| crystal | symmetry | system | functional | remark | result | observed |
|---|---|---|---|---|---|---|
| Hf3Nb5N8 | Fmm2 | -1.5% biaxial strain in the (001) plane | DFT (PBEsol) | - | a-axis lattice constant 5.922 Å; b lattice parameter 10.82 Å; c 10.52 Å; mass per unit volume 10.96 g/cc; mean nearest-neighbour distance 2.181 Å; minimum first-shell distance around N 2.170 Å | - |
| tetragonal Sn3Sr2BaO9 | P4/mmm, tetragonal | biaxially strained by +3% in the (001) plane | DFT (PBEsol) | - | a-axis lattice constant 4.207 Å; c 12.07 Å; mass per unit volume 6.319 g/cc; mean nearest-neighbour distance 2.225 Å; minimum first-shell distance around Sn 1.999 Å; largest Sn–ligand distance in the first coordination shell 2.104 Å | - |
| monoclinic Nb6AsP5 | C2, monoclinic | - | DFT (PBE) | - | a-axis lattice constant 4.762 Å; b lattice parameter 11.47 Å; c 7.515 Å; mass per unit volume 6.704 g/cc; mean nearest-neighbour distance 2.537 Å; conventional unit cell angle β 108.2 ° | - |
| triclinic Ga6As3PSb2 | P1, triclinic | biaxially strained by -1.5% in the (001) plane | DFT (PBEsol) | - | a-axis lattice constant 6.960 Å; b lattice parameter 6.960 Å; c 7.103 Å; mass per unit volume 5.411 g/cc; mean nearest-neighbour distance 2.424 Å; minimum first-shell distance around As 2.419 Å | - |
| BaSrZr2O6 | Amm2 | - | DFT (PBEsol) | - | a-axis lattice constant 8.307 Å; b lattice parameter 5.877 Å; c 5.895 Å; mass per unit volume 5.809 g/cc; mean nearest-neighbour distance 2.205 Å | - |
| tetragonal Ga2FeTe4 | P-42m, tetragonal | pressure: 3 GPa | DFT (PBE) | - | a-axis lattice constant 5.838 Å; c 5.913 Å; mass per unit volume 5.815 g/cc; mean nearest-neighbour distance 2.586 Å; minimum first-shell distance around Te 2.563 Å; largest Te–ligand distance in the first coordination shell 2.643 Å | - |
| tetragonal ordered Ba0.5Ca0.5HfO3 | P4/mmm, tetragonal | - | DFT (PBE) | - | a-axis lattice constant 5.886 Å; c 4.157 Å; mass per unit volume 7.269 g/cc; mean nearest-neighbour distance 2.250 Å | - |
| tetragonal Co3RhFe4 | P4/mmm, tetragonal | pressure: 6 GPa | DFT (PBEsol) | - | a-axis lattice constant 3.979 Å; c 5.681 Å; mass per unit volume 9.288 g/cc; mean nearest-neighbour distance 2.427 Å; minimum first-shell distance around Fe 2.410 Å; largest Fe–ligand distance in the first coordination shell 2.962 Å | - |
| tetragonal MgKSb | P4/nmm, tetragonal | biaxially strained by -4.5% in the (001) plane | DFT-LDA | - | a-axis lattice constant 4.508 Å; c 8.338 Å; mass per unit volume 3.630 g/cc; mean nearest-neighbour distance 3.038 Å; minimum first-shell distance around K 3.422 Å; largest K–ligand distance in the first coordination shell 3.738 Å | unstrained MgKSb (P4/nmm): a = 4.812, c = 8.202 Å (diffraction) |
| Co2Ni3Si10 | Immm | +2.4% uniaxial strain along [010] | DFT (PBEsol) | - | a-axis lattice constant 3.746 Å; b lattice parameter 5.463 Å; c 18.72 Å; mass per unit volume 4.984 g/cc; mean nearest-neighbour distance 2.303 Å; minimum first-shell distance around Si 2.289 Å | - |
| hexagonal Fe2Se3O9 | P63/m, hexagonal | ε_[0001] = -1.5%, uniaxial | r2SCAN meta-GGA | not the ground state | a-axis lattice constant 7.928 Å; c 7.236 Å; mass per unit volume 4.154 g/cc; mean nearest-neighbour distance 1.737 Å; minimum first-shell distance around Se 1.696 Å; largest Se–ligand distance in the first coordination shell 1.734 Å | unstrained Fe2Se3O9 (P63/m): a = 7.872, c = 7.326 Å (single crystal, single-crystal X-ray diffraction) |
| monoclinic Ti4ZrHfN6 | C2/m, monoclinic | - | DFT (PBEsol) | - | a-axis lattice constant 9.671 Å; b lattice parameter 4.338 Å; c 6.113 Å; mass per unit volume 7.443 g/cc; mean nearest-neighbour distance 2.119 Å; conventional unit cell angle β 108.5 ° | - |
| hexagonal close-packed lutetium | - | - | r2SCAN meta-GGA | - | a-axis lattice constant 3.508 Å; c 5.469 Å; mass per unit volume 9.970 g/cc; mean nearest-neighbour distance 3.403 Å; minimum first-shell distance around Lu 3.403 Å; largest Lu–ligand distance in the first coordination shell 3.508 Å | a = 3.503 Å, density 9.841 g/cm³ (293 K, given as specific gravity) |
| PtTe2 (platinum ditelluride) | - | 2D form | DFT (PBEsol) | - | a-axis lattice constant 3.962 Å; mean nearest-neighbour distance 2.669 Å; geometric thickness (center to center of the outermost atoms) 2.751 Å | - |
| tetragonal NbZrN2 | P4/mmm, tetragonal | ε_[110] = -1%, uniaxial | DFT (PBE) | - | a-axis lattice constant 3.174 Å; c 4.518 Å; mass per unit volume 7.742 g/cc; mean nearest-neighbour distance 2.231 Å; minimum first-shell distance around Zr 2.231 Å; largest Zr–ligand distance in the first coordination shell 2.259 Å | - |
| MgHgS2 | P-4m2 | - | DFT (PBEsol) | - | a-axis lattice constant 4.113 Å; c 5.653 Å; mass per unit volume 5.018 g/cc; mean nearest-neighbour distance 2.472 Å | - |